Calculated properties

[r2SCAN+rVV10] rubidium tetrachlorocuprate (space group Cmce, #64): calculated minimum direct band gap = 1.15 eV
[DFT-PBE] ZrGeTe4 (space group Cmc2_1, #36): formation energy per atom = -0.52 eV/atom
[DFT-PBE] inverse spinel cobalt ferrite (space group Imma, #74): spin magnetic moment of Co = 2.38 Bohr magnetons, spin magnetic moment of Fe = 3.49 Bohr magnetons
[BEEF-vdW] B1 magnesium oxide (remark: without LO-TO splitting): highest Γ-point phonon frequency = 363 cm^-1 [measured: highest zone-centre phonon = 396 cm⁻¹ (rocksalt, single crystal, 300 K, infrared spectroscopic ellipsometry)]